First-principles data

1. β-AuTi3 in Pm-3n, titanium-site manganese, substitution level 1/24: r²SCAN (remark: doubtful: the cells may be in different spin or electronic states, so their differences needn't come from the stated change) unit cell dimension a 5.083 Å, average nearest-neighbor distance at the 14-coordinate dopant site 2.942 Å, ΔV_atom/V_atom -0.076 %
2. Al4InP5 in Cm, indium-site magnesium, substitution level 1/5: r²SCAN unit cell dimension a 13.05 Å, b lattice parameter 3.901 Å, unit-cell parameter c 9.642 Å, average nearest-neighbor distance at the 4-coordinate dopant site 2.510 Å, ΔV_atom/V_atom -0.212 %
3. Ta2NbV2C5 in R-3m, carbon-site nitrogen (next to 3 Nb and 3 V), substitution level 1/20: r²SCAN unit cell dimension a 3.093 Å, unit-cell parameter c 37.32 Å, average nearest-neighbor distance at the 6-coordinate dopant site 2.241 Å, ΔV_atom/V_atom -0.028 %
4. In4IrSc5 in P4/mmm: GGA-PBEsol unit cell dimension a 3.163 Å, unit-cell parameter c 20.55 Å, mass density 7.079 g/cm^3, average nearest-neighbor distance 2.993 Å, min. internuclear distance 2.763 Å
5. Ruddlesden-Popper ZrBa2O4, zirconium-site scandium, substitution level 1/5: r²SCAN unit cell dimension a 4.192 Å, unit-cell parameter c 13.44 Å, average nearest-neighbor distance at the 6-coordinate dopant site 2.114 Å, ΔV_atom/V_atom -0.462 %
6. MoN in P31c: r²SCAN unit cell dimension a 5.738 Å, unit-cell parameter c 5.635 Å
7. AuRbSeS2 in C2/c: HSE unit cell dimension a 6.553 Å, b lattice parameter 13.07 Å, unit-cell parameter c 7.592 Å, mass density 4.450 g/cm^3, average nearest-neighbor distance 2.465 Å, conventional unit cell angle β 102.4 degrees
8. rock-salt SnSe in Fm-3m, Co substituting for Sn, 1 in 16: r²SCAN (remark: doubtful: the cells may differ in a second way, such as a distortion that only some of them made, so their differences needn't come from the stated change) unit cell dimension a 6.034 Å, average nearest-neighbor distance at the 6-coordinate dopant site 3.017 Å, ΔV_atom/V_atom 0.398 %
9. MoWNb2S8 in Pm, niobium-site bismuth (site 1 of 2), substitution level 1/4: r2SCAN+D3(BJ) unit cell dimension a 5.804 Å, b lattice parameter 3.320 Å, unit-cell parameter c 12.18 Å, average nearest-neighbor distance at the 6-coordinate dopant site 2.650 Å, ΔV_atom/V_atom 4.515 %
10. CsGeTaS5 in P-1: HSE unit cell dimension a 7.071 Å, b lattice parameter 7.940 Å, unit-cell parameter c 9.555 Å, mass density 3.922 g/cm^3, average nearest-neighbor distance 2.417 Å, min. internuclear distance 2.189 Å [experiment: a = 7.012, b = 7.202, c = 9.267 Å (cell quoted from ICSD entry 417875, on the paper's own axes), density = 4.363 g/cm³ (triclinic, calculated from X-ray cell)]
11. VCu3Se2Te2 in Cmm2: r²SCAN unit cell dimension a 8.005 Å, b lattice parameter 8.271 Å, unit-cell parameter c 5.733 Å
12. RbNa2AuO2 in Pnnm, Li substituting for Na, 1 in 16: r²SCAN unit cell dimension a 5.606 Å, b lattice parameter 9.849 Å, unit-cell parameter c 4.027 Å, average nearest-neighbor distance at the 3-coordinate dopant site 2.004 Å, ΔV_atom/V_atom -1.376 %